Computed values

According to PET-OMat-S (machine-learned potential), a nanosheet of bismuth trichloride (+2.4% biaxial strain in its plane) has an energy relative to the unstrained cell of 3.727 meV/atom and a mean in-plane stress, positive in tension of 0.445 N/m. According to PET-OMat-S (machine-learned potential), ZrHfSiGe (Pmmm) has an energy of formation of -0.52 eV per atom. According to DFT-PBEsol, B2 AgMg (Pm-3m) (remark: without LO-TO splitting) has a top optical phonon of 210 cm⁻¹. According to PET-MAD-S 1.6 (machine-learned potential), SnSi3 (Fmm2) (+2% uniaxial strain along [001]) (remark: without LO-TO splitting) has a top optical phonon of 460 cm⁻¹. According to DFT (r2SCAN), orthorhombic MoNb3O8 (Cmmm) has a density of 5.921 g/cm³, a mean distance to the nearest neighbour of 2.010 Å, a lattice constant a of 6.888 Å, a lattice constant b of 6.924 Å, a lattice constant c of 5.911 Å and a mean distance from the Mo site to its 6 nearest neighbours of 2.082 Å. At the PET-OMat-S (machine-learned potential) level, hexagonal Al2Cs3NbSi3 (P-62m) shows a bulk modulus of 30 GPa. According to DFT (r2SCAN), monoclinic Al6AsSb5 (Cm) has a density of 4.126 g/cm³, a mean distance to the nearest neighbour of 2.606 Å, a lattice constant a of 18.76 Å, a lattice constant b of 4.316 Å, a lattice constant c of 8.637 Å and a β of the conventional cell of 103.3 °. At the PBE+U level, rhombohedral Bi2FeO6Sc (R3) (-1% biaxial strain in the (0001) plane) (remark: doubtful) shows a hole mass (harmonic mean over directions) of 1.823 m_e. According to GFN1-xTB (tight binding), orthorhombic O8Ti3Zr (C222) (+3% biaxial strain in the (010) plane) has a volume of 11.0 Å³ per atom. According to PBEsol+D3(BJ), tetragonal indium(III) phosphide (P4/mmm) has a volume of 20.1 Å³ per atom. Experimentally, InP (F-43m) has a volume of 25.41 Å³/atom (diffraction). According to PBE0@PBE, monoclinic BMgNaO3 (C2/c) has a calculated smallest direct gap of 6.379 eV. According to WC, trigonal zirconium(IV) telluride (P-3m1) (on the lattice of RhTe2) has a density of states within about 0.2 eV of the Fermi level of 0.423 states/eV per atom and a mean Fermi velocity of 4.658 10⁵ m/s. According to DFT-PBE, tetragonal KLaO6Zr2 (P4/mmm) (remark: doubtful) has a mean electron mass of 0.62 electron masses. At the DFT-PBEsol level, trigonal As5BIn4NSc (P3m1) shows a density of 5.255 g/cm³, a mean distance to the nearest neighbour of 2.361 Å, a lattice constant a of 4.045 Å, a lattice constant c of 20.15 Å and a mean distance from the B site to its first shell of neighbours of 1.458 Å. At the DFT-PBE level, orthorhombic O10Sn3Ti2 (Cmmm) shows a longest distance from Sn to its first shell of neighbours of 2.118 Å. According to SevenNet-0+D3(BJ) (machine-learned potential), monoclinic AlCu2GaO4 (C2/m) (remark: without LO-TO splitting) has a top optical phonon of 700 cm⁻¹. According to MACE-MPA-0 (machine-learned potential), cubic CsPbF3 (Pm-3m) (+0.5% uniaxial strain along [111]) has an energy relative to the unstrained cell of 0.055 meV/atom and a uniaxial stress, positive in tension of 0.147 GPa. According to DFT (LDA), cubic ytterbium monotelluride (Fm-3m) (remark: without LO-TO splitting) has a top optical phonon of 133 cm⁻¹. Experimentally, it has a zone-centre TO phonon of 98 cm⁻¹ (IR). At the PBEsol0 level, orthorhombic hafnium dioxide (Pbca) shows a calculated band gap of 6.66 eV. Experimentally, HfO2 (phase not stated) has a band gap of 5.55 eV. According to DFT-PBEsol, monoclinic Al4S3Se (Pm) has a calculated band gap of 1.66 eV. According to SevenNet-l3i5 (machine-learned potential), rhombohedral GaMgO4Sc (R3m) (+1.5% biaxial strain in the (0001) plane) has a volume of 11.8 Å³ per atom. At the RPBE level, anti-Ruddlesden-Popper Sr4Sb2O (I4/mmm) shows a mean electron mass of 0.23 electron masses. According to GFN1-xTB (tight binding), trigonal Ge3Sn (P3m1) (+1.2% uniaxial strain along [0001]) has a volume of 26.4 Å³ per atom. According to SevenNet-0 (machine-learned potential), tetragonal BiCaSr (I4/mmm) has a lowest optical phonon at the zone centre (negative if imaginary) of 34.78 cm⁻¹. At the rev-vdW-DF2 level, hexagonal tin(II) sulfide (P63mc) (on the lattice of PbS) shows a mean distance to the nearest neighbour of 2.764 Å and a mean distance from the Sn site to its 3 nearest neighbours of 2.764 Å. At the HSE06@PBE level, BaSrHf2O6 (P4/mmm) (-2% biaxial strain in the (001) plane) shows a calculated band gap of 5.34 eV. At the DFT-PBE level, trigonal C2SiTa (P3m1) (-0.5% biaxial strain in the (10-10) plane) shows a density of states within about 0.4 eV of the Fermi level of 0.318 states/eV per atom, an energy relative to the unstrained cell of 0.998 meV/atom and a mean in-plane stress, positive in tension of -2.166 GPa. At the PBE+D3 level, monoclinic indium(II) selenide (C2/m) (+2.25% biaxial strain in the (010) plane, other dimensions held) (remark: doubtful: it relaxed to a cell whose proportions differ from the given one's by over 8%) shows an energy relative to the unstrained cell of 7.117 meV/atom and a mean in-plane stress, positive in tension of 1.725 GPa. According to DFT-PBEsol, Al4As3Sb (Cm) (+3% biaxial strain in the (010) plane) has a longest distance from As to its first shell of neighbours of 2.559 Å and a strain normal to the (010) plane of -1.660 %. According to SevenNet-l3i5+D3(BJ) (machine-learned potential), monoclinic HfS4Sn (P2/m) (+1.5% biaxial strain in the (100) plane) has an energy relative to the unstrained cell of 4.282 meV/atom and a mean in-plane stress, positive in tension of 2.018 GPa. At the DFT (r2SCAN) level, tetragonal Ge2Ru2Th (I4/mmm) (remark: without LO-TO splitting) shows a top optical phonon of 284 cm⁻¹. According to DFT-PBEsol, SnSi4Ge5 (I-4m2) (+1% uniaxial strain along [110], other dimensions held) has an energy relative to the unstrained cell of 0.785 meV/atom and a uniaxial stress, positive in tension of 1.229 GPa.